SrCO$_3$ (strontium carbonate) in R3m, uniaxial [1-100] strain of +1% | PBEsol+D3(BJ) | volume: 12.0 Å³/atom [lab value: unstrained SrCO3 (Pnma): volume 12.95 Å³/atom (diffraction)]
InAlP2 in Pmmn | DFT-LDA | volume: 18.1 Å³/atom
SrPdSn3 in I4mm | AM05 | volume: 25.7 Å³/atom [lab value: volume 25.77 Å³/atom (diffraction)]
Hg$_2$STe in R3m | GGA-PBEsol | volume: 29.8 Å³/atom
Ti3NbC4 in R-3m | HSE | volume: 10.3 Å³/atom
Ca3InO in Pm-3m | HSE12s | volume: 23.2 Å³/atom
HfZrCN in Pmm2 | GGA-PBEsol | volume: 12.0 Å³/atom
CsCl-type PtAl | GGA-PBEsol | volume: 14.3 Å³/atom
Ni$_4$ZnSb in C2/m | r2SCAN+rVV10 | volume: 12.2 Å³/atom
TaRuCoCu in F-43m | PET-OMat-S (machine-learned potential) | volume: 13.6 Å³/atom
Tl$_2$H$_2$I$_3$Br in Fmm2, -1% (001) biaxial strain | DFT-LDA | volume: 28.1 Å³/atom
Ba$_2$CuZn in R3m, pressure: 4.5 GPa | rev-vdW-DF2 | volume: 27.2 Å³/atom
ZrCdGa$_2$ in P4/mmm, pressure: 1.5 GPa | HSE | volume: 18.0 Å³/atom
Ti3TaIn2 in P4/mmm, at 5 GPa | MACE-MPA-0 (machine-learned potential) | volume: 18.1 Å³/atom
Ge$_2$Si$_2$C in R3m, +1.2% (0001) biaxial strain | GFN1-xTB (tight binding) | volume: 18.4 Å³/atom
Zr$_3$SSe$_5$ in P3m1 | GFN1-xTB (tight binding) (remark: doubtful: it relaxed to a cell whose proportions differ from the given one's by over 8%) | volume: 24.0 Å³/atom
Sr$_2$SnS$_4$ in Ama2 | GGA-PBEsol | volume: 26.2 Å³/atom [lab value: volume 26.61 Å³/atom (diffraction)]
CuInSi2O6 in R32 | SG4 | volume: 8.8 Å³/atom
BaPb$_2$I$_6$ in R-3m | optB88-vdW | volume: 45.9 Å³/atom
TiPdGe in P-62m, +2.4% (0001) biaxial strain | r2SCAN-L | volume: 16.0 Å³/atom [lab value: unstrained TiPdGe (P-62m): volume 15.52 Å³/atom (293 K, diffraction)]
Ga$_3$AlN$_3$As in P3m1 | GGA-PBEsol | volume: 13.6 Å³/atom
In$_4$AlAs$_4$Sb in R3m | N12 | volume: 28.2 Å³/atom
TaRuPtCu in Pmmm | TM | volume: 14.3 Å³/atom
NbRuCu$_2$ in P4/mmm | HISS+SOC | volume: 13.6 Å³/atom
Au$_2$In$_2$BiSb in P-4m2, +3% (001) biaxial strain | r2SCAN+SOC | volume: 26.4 Å³/atom
InAu2Sb in Pm, +0.75% uniaxial strain along [010] | r2SCAN+SOC | volume: 21.9 Å³/atom
CaIn$_2$TiO$_6$ in R3 | MACE-MPA-0 (machine-learned potential) | volume: 12.9 Å³/atom
wurtzite indium monoarsenide in P6$_3$mc | PET-OMat-S (machine-learned potential) | volume: 29.7 Å³/atom [lab value: InAs (F-43m): volume 27.79 Å³/atom (diffraction)]
PdPtSn$_2$S$_8$ in P-1 | r2SCAN+D3(BJ) | volume: 20.7 Å³/atom
Mg$_2$GeO$_4$ (magnesium orthogermanate) in Imma, pressure: 12 GPa | rigid-ion Morse (force field) | volume: 9.9 Å³/atom [lab value: Mg2GeO4 (Fd-3m) at ambient pressure: volume 10.01 Å³/atom (diffraction)]
CrPd$_4$Au in Pmmm | GGA-PBEsol | volume: 14.7 Å³/atom
MnRu$_2$Sn in R-3m | HSE | volume: 15.0 Å³/atom